First-principles data

## As₂GaIn₄P₃ in Imm2, No. 44, biaxially strained by +1% in the (001) plane
HSE06 hybrid DFT results
calculated minimum direct band gap: 1.022 eV
E_strain: 1.888 meV/atom
average of the two in-plane principal stresses (tension taken as positive): 1.595 GPa

## CN2OSe2 in P212121, at 1 GPa
sX-LDA results
calculated minimum direct band gap: 1.857 eV

## AsGa₃InSb₃ in R3m, No. 160
HSE06 hybrid DFT results
calculated minimum direct band gap: 0.550 eV

## O₆S₂TeY₆ in P3̄1m, No. 162
DFT (PBEsol) results
calculated minimum direct band gap: 2.031 eV

## S₂Sn₃Te in P3̄m1, No. 164, constrained to the Pb₃S₂Te lattice
optPBE-vdW results
remark: doubtful: the gap is so narrow that the bands may be crossed or inverted
calculated minimum direct band gap: 0.137 eV

## Mg₆SSeTe₄ in P3m1, No. 156, shear strain of +2.25% between the [0001] and [112̄0] directions
SCAN0 results
calculated minimum direct band gap: 3.627 eV

## LiO₂Y in P4/nmm, No. 129
DFT (PBEsol) results
calculated minimum direct band gap: 1.377 eV

## Bi₂GeO₅ in Cmc2₁, No. 36, uniaxial strain ∥ [010]: -3.6%
HSE06 hybrid DFT results
calculated minimum direct band gap: 4.017 eV
measured: Bi2GeO5 (orthorhombic, Cmc21): optical gap 3.35 eV (powder, nanostructure, from absorption edge near 370 nm, nanosheet microflowers, UV-vis diffuse reflectance)

## AlAs₂In in P3m1, No. 156
evGW0@PBEsol results
calculated minimum direct band gap: 1.102 eV

## MgNOSc in Pbcm, No. 57, under 6 GPa pressure
LAK results
calculated minimum direct band gap: 2.171 eV

## Al₂As₃Ga₄Sb₃ in P3m1, No. 156, biaxially strained by -1.5% in the (0001) plane
N12-SX results
calculated minimum direct band gap: 0.517 eV

## AgC₅N₆H₃ in P2₁/c, No. 14, uniaxial strain ∥ [001]: +2.4%
DD-r²SCANH results
calculated minimum direct band gap: 4.466 eV

## Bi2Sb4SeTe8 in Cm, +2.4% biaxial strain in the (001) plane
GW (G0W0 from r²SCAN) results
calculated minimum direct band gap: 0.405 eV

## As₄La₈PSb₃ in I4/mmm, No. 139, uniaxial [001] strain of +4.5%, laterally clamped
PBE0 results
calculated minimum direct band gap: 0.352 eV

## C₁₆H₂₀S₂ in P1̄, No. 2, under 2 GPa pressure
HSE06+D3(BJ) results
calculated minimum direct band gap: 3.214 eV

## scheelite-type yttrium orthovanadate, biaxially strained by +1.2% in the (100) plane
DFT (PBEsol) results
calculated minimum direct band gap: 2.687 eV
measured: unstrained YVO4 (I41/amd): optical gap 4.0 eV (approximate absorption edge)

## bismuth oxide in P31c, No. 159, biaxially strained by -1.2% in the (0001) plane
DSH results
calculated minimum direct band gap: 2.675 eV
measured: unstrained Bi2O3 (β, tetragonal, P-421c): band gap 2.58 eV

## Mo₂SSe₃ in P3m1, No. 156
r²SCAN+D3(BJ) results
calculated minimum direct band gap: 1.213 eV

## GeO₄Si in I4̄, No. 82
HSE06 hybrid DFT results
calculated minimum direct band gap: 6.850 eV
median of the optical transition energies: 14.26 eV

## TaNbO5 in Pm, +0.8% biaxial strain in the (001) plane
AM05 results
calculated minimum direct band gap: 2.235 eV

## ClI₃Ti in P6₃mc, No. 186
r²SCAN+D3(BJ) results
calculated minimum direct band gap: 2.038 eV

## beta-SnS in Cmcm
TASK results
calculated minimum direct band gap: 1.662 eV
measured: SnS (orthorhombic puckered-layer (Pmcn), Pnma): smallest direct gap 1.28 eV (300 K, polarized reflection/transmission)

## CHN in I4mm, No. 107
DSH results
calculated minimum direct band gap: 11.65 eV

## Lu2S3 in R-3m
MS2 results
calculated minimum direct band gap: 2.874 eV

## PbZrO3 in Amm2, -1.5% uniaxial strain along [001]
HSE06 hybrid DFT results
calculated minimum direct band gap: 3.961 eV
harmonic mean of the directional hole effective masses: 0.560 m₀
E_strain: 1.523 meV/atom
axial stress under uniaxial loading (tensile positive): -2.249 GPa

## ScAg3As2O8 in C2/m, +2.4% biaxial strain in the (100) plane
DD-PBE0 results
calculated minimum direct band gap: 3.332 eV

## C₂₆H₁₆S₂ in P2/c, No. 13
DFT-LDA results
calculated minimum direct band gap: 2.402 eV

## C12H6S6 in C2/c
rVV10 results
calculated minimum direct band gap: 0.911 eV

## bismuth selenide in P4̄2₁c, No. 114
sX-LDA results
calculated minimum direct band gap: 1.100 eV
median of the optical transition energies: 3.209 eV
measured: Bi2Se3 (rhombohedral tetradymite, R-3m): band gap 0.22 eV (10 K, luminescence)

## potassium tetratitanate in C2/m, No. 12, under 12 GPa pressure
HSE06 hybrid DFT results
calculated minimum direct band gap: 5.072 eV
measured: K2Ti4O9 (C2/m) at ambient pressure: band gap 3.54 eV (optical absorption edge)

## AgCu2PS4 in I-42m
r2SCAN meta-GGA results
calculated minimum direct band gap: 1.747 eV

## HfO₇Sr₃Ti in I4mm, No. 107, biaxially strained by +0.75% in the (110) plane
vdW-DF-cx results
calculated minimum direct band gap: 2.097 eV